Computed values

[r²SCAN] AuMn3N [#115] (remark: doubtful: the average over energy may be far from the value at the Fermi level itself, and can even change the other way): density of states within about 0.4 eV of the Fermi level = 0.497 states/eV per atom
[rVV10] C9H7P3 [#2] (remark: doubtful): mean electron mass = 1.60 m_e
[PET-OMAD-S (machine-learned potential)] MoNb2ZrC4 [#166]: lowest optical phonon at the zone centre (negative if imaginary) = 105.3 cm⁻¹
[EAM (force field)] hcp aluminum: elastic constant C44 = 16.08 GPa, Poisson's ratio (Hill average) = 0.363, longitudinal speed of sound in a polycrystal = 6.574 km/s, transverse speed of sound in a polycrystal = 3.045 km/s, elastic Debye temperature = 397.3 K; vs lab value: Al (Fm-3m): Poisson's ratio 0.34, longitudinal speed of sound 6320 m/s, or 6.32 km/s (acoustic wave velocities), transverse speed of sound 3.111 km/s (298 K, quasi-isotropic); Al (phase not stated): Debye temperature 398 K (32.4 K, calorimetric, from T^3 law at one temperature)
[PBEsol] Ga2CuTe4 [#111]: energy of formation = -0.19 eV/atom
[PBEsol] Ti4CoNi3 [Cm]: density of states within about 0.4 eV of the Fermi level = 0.860 states/eV per atom
[r²SCAN] BiSb3SeTe5, sheet, +4% in-plane uniaxial strain perpendicular to the shortest lattice vector, other dimensions fixed: mean electron mass = 0.12 m_e
[EAM (force field)] purple plague (AuAl2) [Fm-3m], +1% biaxial strain in the (111) plane: energy relative to the unstrained cell = -7.202 meV/atom, mean in-plane stress, positive in tension = -3.830 GPa
[r²SCAN] GaNiTa [#63]: density = 12.10 g/cm³, mean distance to the nearest neighbour = 2.517 Å, lattice constant a = 3.967 Å, lattice constant b = 10.93 Å, lattice constant c = 3.920 Å, shortest distance from Ni to another atom = 2.488 Å
[MACE-MPA-0 (machine-learned potential)] GaPt2Sc [#63]: lowest optical phonon at the zone centre (negative if imaginary) = 60.42 cm⁻¹
[PBEsol] calcium metaborate [#66]: bulk modulus = 114 GPa
[HSE06] MnTiTe4 [#164], +3% (0001) biaxial strain, out-of-plane dimension fixed: largest spin moment on one atom = 3.890 μB
[r2SCAN+D3(BJ)] C2H2N2S [#62], pressurized to 4 GPa (remark: without LO-TO splitting): top optical phonon = 3521 cm-1
[HISS] CaF2-type iron disilicide: volume = 12.3 Å³/atom; vs lab value: FeSi2 (P4/mmm): volume 12.47 Å³/atom (diffraction)
[PBE0] AlAu2BSe4 [#82]: calculated smallest direct gap = 1.972 eV
[PBEsol] X2-Y2SiO5 [C2/c], -2% biaxial strain in the (001) plane: volume = 12.8 Å³/atom; vs lab value: unstrained Y2SiO5 (C2/c): volume 13.32 Å³/atom (diffraction)